Calculated properties

CsMnBr$_{3}$ (cesium manganese bromide) [P6$_{3}$/mmc, no. 194] / HSEsol / cell parameter a: 7.602 angstrom / unit cell dimension c: 6.413 angstrom [measured: a = 7.618 Å (CsNiCl3 type)]
β-tungsten oxide (W$_{10}$O$_{29}$) / DFT (r2SCAN) / cell parameter a: 12.075 angstrom / b-axis length: 3.776 angstrom / unit cell dimension c: 23.702 angstrom / β: 94.38 deg [measured: a = 12.08, b = 3.782, c = 23.62 Å (polycrystal, powder X-ray diffraction, on the paper's own axes)]
colquiriite-type LiSAF / B3LYP / elastic stiffness constant C$_{33}$: 102 GPa / elastic stiffness constant C$_{44}$: 42.5 GPa / elastic stiffness constant C$_{66}$: 32.0 GPa
V$_{4}$O$_{7}$ (tetravanadium heptoxide) [P$\bar{1}$, no. 2] / HSE06+D3 / μ$_{spin}$(V): 1.46 μ_B
CaTa$_{2}$O$_{6}$ (calcium metatantalate) [Pnma, no. 62] / r2SCAN0 / volume: 12.2 A^3/atom [measured: volume = 12.41 Å³/atom (diffraction)]
zinc-blende aluminum antimonide / OFR2 (remark: without LO-TO splitting) / highest phonon wavenumber at q = 0 (without LO–TO splitting): 316 cm^-1 [measured: highest zone-centre phonon = 319 cm⁻¹ (infrared reststrahlen reflectivity)]
rock-salt europium selenide [Fm$\bar{3}$m, no. 225] / revPBE / magnetic moment per atom: 3.50 μB per atom [measured: saturation moment per atom = 3.5 μB]
indium antimonide-I / r2SCAN+D4 / theoretical energy band gap: 0.09 eV [measured: band gap = 0.17 eV (zincblende, 300 K)]
NaNO2 [Imm2] / B3LYP / elastic stiffness constant C$_{33}$: 58.5 GPa / elastic stiffness constant C$_{44}$: 12.5 GPa / elastic stiffness constant C$_{66}$: 11.7 GPa
B2 ScAl [Pm-3m] / rev-vdW-DF2 / volume: 19.0 A^3/atom
scheelite lithium lutetium fluoride / HSE06+D3 / effective isotropic shear modulus μ: 37.2 GPa / orientation-averaged Young's modulus: 98.6 GPa / isotropic Poisson's ratio: 0.326 / elastic stiffness constant C$_{11}$: 141 GPa / elastic stiffness constant C$_{12}$: 60.2 GPa / elastic stiffness constant C$_{13}$: 68.2 GPa
BaB$_{6}$ (barium hexaboride) [Pm$\bar{3}$m, no. 221] / rVV10 / cell parameter a: 4.275 angstrom [measured: a = 4.276 Å]
sinoite (disilicon dinitride oxide) / DFT (r2SCAN) / cohesive energy per atom: 6.17 eV per atom
LaAuSb$_{2}$ [P4/nmm, no. 129] / r2SCAN+rVV10, corrected for spin-orbit coupling / formation energy per atom: -0.88 eV per atom
Ni$_{3}$TeO$_{6}$ (nickel orthotellurate) [R3, no. 146] / DFT (r2SCAN) / longitudinal sound velocity: 6.84 km s⁻¹ / S-wave velocity V$_{S}$: 3.66 km s⁻¹ / Debye temperature: 559 K
ceria (CeO$_{2}$) [Fm$\bar{3}$m, no. 225] / optB88-vdW / effective isotropic shear modulus μ: 73.5 GPa / orientation-averaged Young's modulus: 194 GPa / isotropic Poisson's ratio: 0.318 / elastic stiffness constant C$_{11}$: 333 GPa / elastic stiffness constant C$_{12}$: 100 GPa / elastic stiffness constant C$_{13}$: 100 GPa [measured: shear modulus = 82.7 GPa (cubic fluorite, ceramic, ultrasonic shear sound speed and XRD density), Young's modulus = 249 GPa (fluorite, polycrystal, 298 K), Poisson's ratio = 0.311 (cubic), C11 = 403 GPa (Brillouin scattering), C12 = 105 GPa (Brillouin scattering)]
fluorite-type strontium chloride / revTPSS / volume: 28.7 A^3/atom [measured: volume = 28.23 Å³/atom (diffraction)]
LiH (lithium hydride) [Fm$\bar{3}$m, no. 225] / DFT (PBEsol) / bulk modulus: 37 GPa [measured: bulk modulus = 36 GPa (NaCl)]
BeTe (beryllium telluride) [F$\bar{4}$3m, no. 216] / PBE+D3 / static dielectric constant κ: 8.4
cotunnite (lead chloride) / DFT (LDA) / formation energy per atom: -1.34 eV per atom [measured: formation enthalpy = -359.4 kJ/mol (C23, 298.15 K)]
BaMn$_{2}$P$_{2}$ [I4/mmm, no. 139] / BLYP / longitudinal sound velocity: 4.31 km s⁻¹ / S-wave velocity V$_{S}$: 2.51 km s⁻¹ / Debye temperature: 294 K [measured: Debye temperature = 348 K (ThCr2Si2-type tetragonal, single crystal, calorimetric, low-temperature heat capacity)]
Gd2O3 [Ia-3] / RPBE / formation energy per atom: -3.30 eV per atom [measured: formation enthalpy = -433.9 kcal/mol (298 K, combustion calorimetry)]
alpha-pentatantalum trisilicide [I4/mcm, no. 140] / DFT (PBEsol) / formation energy per atom: -0.67 eV per atom [measured: formation enthalpy = -335 kJ/mol (298 K)]
A15 trimolybdenum silicide [Pm$\bar{3}$n, no. 223] / DFT (LDA) / elastic stiffness constant C$_{33}$: 520 GPa / elastic stiffness constant C$_{44}$: 120 GPa / elastic stiffness constant C$_{66}$: 120 GPa [measured: C44 = 130 GPa (single crystal, nanoindentation)]